Computed values

compound; theory; result; observed
antiperovskite Pr3InN; r2SCAN+rVV10; "ε2 at 3 eV excluding the intraband (Drude) term 11; ε2 at 5 eV excluding the intraband (Drude) term 7.5"; -
β-Cs2SO4; r²SCAN; atomic volume 20 Å^3/atom; volume 20.13 Å³/atom (diffraction)